First-principles data

HSE06@PBE gives trigonal ordered AlP0.5Sb0.5(11-20) surface (space group P3m1, no. 156) (film thickness 6.1 Å) a theoretical smallest direct gap of 1.433 eV. PBE+D3(BJ) predicts that trigonal Ga2InPSb2(11-20) surface (space group P3m1, no. 156) (film thickness 8.7 Å) has a theoretical smallest direct gap of 0.912 eV. HSEsol predicts that YAl2N3 (space group P-3m1) has a theoretical smallest direct gap of 2.571 eV. HSE06@PBE gives orthorhombic Ag2Na3F5 (space group Immm, no. 71) a theoretical smallest direct gap of 3.288 eV. DFT (r2SCAN) gives rhombohedral Ge3C(11-20) surface (space group R3m, no. 160) (film thickness 7.3 Å) (remark: doubtful: the gap is so narrow that the bands may be crossed or inverted) a theoretical smallest direct gap of 0.250 eV. HSE06@PBE gives a (11-20) film of Ga3Al2Sb5 (about 9 Å thick ({110} on the underlying cubic axes), with P for the outermost Sb) a theoretical smallest direct gap of 1.019 eV. DFT-PBE predicts that orthorhombic hafnia(100) surface (space group Pca21, no. 29) (film thickness 10.4 Å) has a theoretical smallest direct gap of 4.203 eV. Experiment gives bulk HfO2 (monoclinic, P21/c) a smallest direct gap of 5.61 eV (powder, 300 K, diffuse reflectance). HSE06@PBE gives rhombohedral YLiS2(11-20) surface (space group R-3m, no. 166) (film thickness 5.8 Å) a theoretical smallest direct gap of 2.438 eV. DFT (LDA) predicts that an isolated sheet of 2H ε-gallium selenide (1 ML) has a theoretical smallest direct gap of 1.990 eV. Experiment gives bulk GaSe (ε, P-6m2) a smallest direct gap of 2.13 eV (single crystal, 4.2 K, magneto-optical absorption). DFT-PBE predicts that tetragonal ordered Zr0.5Ti0.5O2(100) surface (space group I-4m2, no. 119) (film thickness 3.9 Å) has a theoretical smallest direct gap of 3.905 eV. In experiments on bulk Zr0.5Ti0.5O2 (alloy, Pbcn), the band gap is 3.65 eV (diffuse reflectance at room temperature). PBE0@PBE gives tetragonal thallium monoselenide(101) surface (space group I4/mcm, no. 140) (film thickness 10.8 Å) a theoretical smallest direct gap of 2.339 eV. Experiment gives bulk TlSe (I4/mcm) a smallest direct gap of 1.05 eV (along c, polarised optical measurement). DFT-PBE gives tetragonal sodium lanthanum oxide(001) surface (space group I41/amd, no. 141) (film thickness 8.5 Å) (remark: doubtful: the cell isn't fully relaxed) a theoretical smallest direct gap of 2.260 eV. HSE06@PBE gives the (11-20) surface of Ga3P2As (space group P3m1) (7.8 Å film) a theoretical smallest direct gap of 2.234 eV. HSE06@PBE predicts that an isolated sheet of hexagonal boron phosphide (space group P-6m2, no. 187) (thickness of 3 layers) has a theoretical smallest direct gap of 1.231 eV. Experiment gives BP (F-43m) a smallest direct gap of 4.25 eV (film, photo- and electroreflectance). HSEsol gives an isolated sheet of epsilon-molybdenum(VI) oxide (thickness of 3 layers) a theoretical smallest direct gap of 4.147 eV. In experiments on MoO3 (orthorhombic alpha-MoO3, Pnma), the smallest direct gap is 3.2 eV (nanostructure, diffuse reflectance spectroscopy). DFT-PBE predicts that trigonal ZnMg2O3(10-10) surface (space group P-3m1, no. 164) (film thickness 10.4 Å) (remark: doubtful: the gap is so narrow that the bands may be crossed or inverted) has a theoretical smallest direct gap of 0.133 eV. HSE03 predicts that tetragonal ordered Sc0.75In0.25N(100) surface (space group I4/mmm, no. 139) (film thickness 9.0 Å) has a theoretical smallest direct gap of 2.152 eV. GLLB-SC predicts that monoclinic ordered Cd0.75Hg0.25Cl1.25Br0.75 (space group Cm, no. 8) has a theoretical smallest direct gap of 4.084 eV. HSE06@PBE gives tetragonal lithium calcium silicate(100) surface (space group I-42m, no. 121) (film thickness 7.6 Å) a theoretical smallest direct gap of 5.373 eV. optB88-vdW gives rhombohedral indium monoselenide (space group R3m, no. 160) a theoretical smallest direct gap of 0.215 eV. As measured, it has a smallest direct gap of 1.35 eV (rhombohedral). PBE0@PBE gives a sheet of PbSnO2 (space group P4/nmm) (2 layers) a theoretical smallest direct gap of 3.047 eV. hybrid DFT (HSE06) gives the (010) surface of NaAgCo2O4 (space group C2/m) (5.7 Å film) (remark: doubtful: the step to a band edge, which was taken from another method's bands, may not hold here) a theoretical smallest direct gap of 2.573 eV. DFT-PBE predicts that the (11-20) surface of In2GaAlN4 (space group P3m1) (5.1 Å film) has a theoretical smallest direct gap of 0.594 eV. DFT (LDA) predicts that orthorhombic ordered InSe0.5S0.5(100) surface (space group Pmn21, no. 31) (film thickness 8.2 Å) has a theoretical smallest direct gap of 1.157 eV.